Calculated properties

[r2SCAN] Cu4Hg2PbGeS6Se2 (Cm): formation enthalpy = -0.31 eV atom⁻¹
[r2SCAN] CsLiTeCl6 (P312, no. 149): formation enthalpy = -1.40 eV atom⁻¹
[PBEsol+D3] MgHg2Zn2Te5 (I-4m2, no. 119) (remark: doubtful: it includes the strain energy of another functional's geometry): formation enthalpy = -0.23 eV atom⁻¹
[r2SCAN] hafnium(III) nitride (P63/mmc, no. 194): formation enthalpy = -1.97 eV atom⁻¹; vs measured: HfN (Fm-3m): formation enthalpy -374 kJ/mol, or -1.938 eV/atom (298 K)